DFT results

SiO$_2$ (silica) (P2$_1$/c, monoclinic), -2% biaxial strain in the (001) plane; r2SCAN (remark: doubtful); mean atomic volume 15.4 A^3/atom [experiment: unstrained SiO2 (P3221): volume = 12.55 Å³/atom (diffraction)]
Fe$_4$PtPdNi$_2$ (Cmmm, orthorhombic), at 5 GPa; PBEsol; length of lattice vector a 5.159 Å; unit cell dimension b 10.23 Å; lattice constant c 3.583 Å; density ρ 11.28 g/cm3; mean nearest-neighbour distance 2.459 Å; distance from platinum to the closest atom in its first coordination shell 2.559 Å